DFT results

| crystal | symmetry | case | expt. | method | remark | result |
|---|---|---|---|---|---|---|
| Al₅Ni₂PtRu₂ | P4/mmm, tetragonal | (110) surface, 8.5-Å-thick slab | - | r2SCAN+rVV10 | - | WF 4.88 eV |
| ordered Ga₀.₂Al₀.₈ | - | (001)-oriented film, slab thickness ca. 12 Å, Miller indices {311} referred to the underlying cubic lattice | - | PBEsol | - | a-axis lattice constant 2.859 Å; b lattice parameter 9.503 Å; average distance from each atom to its closest neighbor 2.743 Å; thickness t measured between outermost atomic centres 10.68 Å |
| Ga₆TeS₂Se₃ | - | two-dimensional crystal | - | PBE | doubtful: the cell and its end members may not have kept one structure | mixing enthalpy ΔH_mix with respect to Ga₂TeSe and Ga₂SSe in the same 2D structure -8.934 meV atom⁻¹ |
| 2H-silicon carbide | P6₃mc, hexagonal | Al_Si, -0.75% (0001) epitaxial strain, dopant fraction 1/18 | - | SevenNet-l3i5 (machine-learned potential) | - | ΔE_sub 0.69 eV |
| indium bismuthide (InBi) | P4/nmm, tetragonal | - | - | PBEsol | - | near-Fermi-level density of states (DOS, window half-width ≈ 0.4 eV) 0.330 states/eV per atom |
| rock-salt yttrium bismuthide | - | (001) surface, 15.8-Å-thick slab | - | PBE | - | WF 3.97 eV |
| TiTaNb2C4 | P4mm | neutral C vacancy (next to 5 Nb and 1 Ti), 32-atom cell, from the pure elements | - | r2SCAN+rVV10+SOC | doubtful: it includes the strain energy of another functional's geometry | formation energy 0.77 eV |
| InGa3Se2S2 | P3m1 | Ge substituting for Ga (next to 1 Ga and 3 S), 16.7% Ge | - | PBE+D3 | - | theoretical gap between the highest occupied and lowest unoccupied levels 0.000 eV |
| CrSBr | Pmmn | - | optical gap = 1.34 eV (295 K, exciton resonance from polarised reflectance) | r2SCAN+rVV10 | - | theoretical largest Eg near the Fermi energy 0.905 eV; theoretical gap between the highest occupied and lowest unoccupied levels 0.905 eV |
| GaAl₂B₃N₃P₃ | P6̄2m, hexagonal | Pb_Al, 1/6 substitution | - | PBE+D3(BJ) | - | a-axis lattice constant 5.536 Å; unit-cell parameter c 6.549 Å; average bond length at the dopant site (3 nearest neighbors) 2.100 Å; per-atom volume change ΔV/V0 1.105 % |
| InGaAsP | Pmc21 | (010) surface, 14.3 Å film | - | PBE | - | average distance from each atom to its closest neighbor 2.477 Å; height difference between the highest and lowest nuclei in the film 12.35 Å; closest atom–atom distance 2.412 Å |
| B19 PtMo | - | (100) surface, 9.0-Å-thick slab | - | PET-MAD-S 1.6 (machine-learned potential) | - | γ_surf 2.51 J/m2 |
| Al₃Ru₂ | I4/mmm, tetragonal | Cd_Al (next to 9 Al and 5 Ru), 1/27 substitution | - | r²SCAN | - | near-Fermi-level density of states (DOS, window half-width ≈ 0.4 eV) 0.307 states/eV per atom |
| Ga₂In₄P₃As₃ | P1, triclinic | neutral V_In (site 4 of 4), 24-atom cell, μi = μi(pure element) | - | SevenNet-l3i5+D3(BJ) (machine-learned potential) | - | formation energy 2.29 eV |
| CuNi₂Co₃ | P3̄m1, trigonal | - | - | LAK | - | near-Fermi-level density of states (DOS, window half-width ≈ 0.4 eV) 0.819 states/eV per atom; spin polarization near EF -69.05 %; maximum site-projected spin moment 2.002 μB |
| sodium orthostannate (Na₄SnO₄) | P1̄, triclinic | neutral Cuᵢ, 36-atom supercell | - | PBEsol | - | largest host-atom relaxation distance 1.260 Å |